First-principles data

| Compound | Space group | Case | Functional | Remark | Result | observed |
|---|---|---|---|---|---|---|
| Ag-Al compound Ag5Al7 | Cmmm | Sn-for-Al substitution (next to 7 Ag and 5 Al), doped with 14.3% tin | DFT (LDA) | - | density of states within about 0.4 eV of the Fermi level 0.299 states/eV per atom | - |
| La3PAs2 (001) | Immm | thickness t = 12.9 Å | DFT (LDA) | doubtful: it includes the strain energy of another functional's geometry | surface energy 1.24 J/m2 | - |
| calcium lutetium oxide CaLu2O4 | Cmcm | - | PBE0-1/3 | - | calculated widest gap near the Fermi level 6.337 eV; calculated gap between filled and empty levels 6.337 eV | - |
| Ta2MoAlN2 | P4/nmm | Zn substituting for Al, 1 in 8 | r²SCAN+rVV10 | doubtful: it includes the strain energy of another functional's geometry | substitution energy 0.19 eV | - |
| La-Cu-Bi compound La5Cu2Bi | I4/mcm | Pb-for-Bi substitution, substituted fraction x = 1/4 | MACE-MPA-0 (machine-learned potential) | - | substitution energy 0.66 eV | - |
| Ga2Al3N2P3 | P1 | Ge-for-Al substitution (site 2 of 3), substituted fraction x = 1/9 | DFT-PBEsol | - | substitution energy 1.78 eV | - |
| Mg-Ag-In compound Mg5AgIn4 | P4/mmm | - | DFT-PBEsol | without LO-TO splitting | highest zone-center phonon frequency 221 cm-1 | - |
| Ta-Pd compound TaPd3 | P6_3/mmc | - | GAM | doubtful: it includes the strain energy of another functional's geometry | formation energy -0.26 eV/atom | TaPd3 (I4/mmm): formation enthalpy -144.4 kJ/mol (direct synthesis calorimetry at 1473 K) |
| Li2PdBr6 | P-31m | sheet, 1 layer | DFT (r2SCAN) | - | electron affinity 5.82 eV | - |
| V-W-Mo-Ru compound VWMoRu | F-43m | (110) slab, thickness t = 4.3 Å | r²SCAN+SOC | - | work function 4.52 eV | - |
| Fe-Sn compound Fe3Sn | - | (10-10) thin film, ~9 Å thick, outermost Sn replaced by Ga | HSE03 | - | calculated band gap 0.00 eV | - |
| Cd2ZnSeTe2 (010) | Cmc2_1 | thickness t = 3.8 Å | WC | - | electron affinity 3.48 eV | - |